Calculated properties

According to SevenNet-0 (machine-learned potential), SrTi2B2O7 (No. 155) has a V/N of 16 A^3/atom.
According to PET-OMat-S+D3(BJ) (machine-learned potential), Bi4S5Te (No. 12) has a V/N of 27 A^3/atom.
At the SevenNet-0 (machine-learned potential) level, Rh3Co2Ni (No. 155) shows a V/N of 13 A^3/atom.
According to DFT-PBE, NiMoP2 (No. 194) has a V/N of 14 A^3/atom.
Experiment gives LiH2OCl (Cmcm) a volume of 11.10 Å³/atom (diffraction). At the SevenNet-0 (machine-learned potential) level, LiH2OCl (Cmcm) shows a V/N of 11 A^3/atom.
Measurements on PbF2 (Fm-3m) find a volume of 17.46 Å³/atom (diffraction). At the SevenNet-0 (machine-learned potential) level, β-lead fluoride shows a V/N of 18 A^3/atom.
At the DFT-PBE level, Ba3SrS4 (Pm-3m) shows a V/N of 32 A^3/atom.
At the revPBE+D3(BJ) level, Sb4STe5 (No. 2) shows a V/N of 29 A^3/atom.
At the DFT-PBE level, HfWN2 (P-6m2) shows a V/N of 11 A^3/atom.
According to DFT-PBEsol, Si3Ge3N8 (No. 6) has a V/N of 11 A^3/atom.
According to DFT-PBE, zinc metastannate (No. 12) has a V/N of 13 A^3/atom.
At the SevenNet-0 (machine-learned potential) level, SnSiO4 (Cmmm) shows a V/N of 10 A^3/atom.
At the DFT-PBEsol level, IGZO (No. 160) shows a V/N of 12 A^3/atom.
According to DFT-PBEsol, Cd3Hg2Te5 (No. 119) has a V/N of 35 A^3/atom.
When GaS (P63/mmc) is measured, the volume is 21.57 Å³/atom (diffraction). According to PBE+D3(BJ), hexagonal gallium(II) sulfide has a V/N of 21 A^3/atom.
According to SevenNet-0 (machine-learned potential), VTaC2 (No. 123) has a V/N of 10 A^3/atom.
At the SevenNet-l3i5 (machine-learned potential) level, Mg3Al2Si3N8 (No. 6) shows a V/N of 11 A^3/atom.
According to DFT-PBEsol, Ga4Al2Sb3N3 (Pm) has a V/N of 19 A^3/atom.
Experiment gives ZrO2 (P21/c) a volume of 11.88 Å³/atom (diffraction). According to rigid-ion Morse (force field), monoclinic zirconia (No. 14) has a V/N of 12 A^3/atom.
At the DFT (r2SCAN) level, InGa2Al3As6 (No. 8) shows a V/N of 24 A^3/atom.
According to DFT-PBE, Ag2CuAl2 (C2/m) has a V/N of 16 A^3/atom.
According to DFT-PBEsol, BAlN2 (Pmn21) has a V/N of 8 A^3/atom.
At the DFT-PBEsol level, sulvanite-type Cu3TaSe4 (P-43m) shows a V/N of 22 A^3/atom.
When NiAl (Pm-3m) is measured, the volume is 11.96 Å³/atom (diffraction). At the MACE-MPA-0 (machine-learned potential) level, CsCl-type nickel monoaluminide shows a V/N of 12 A^3/atom.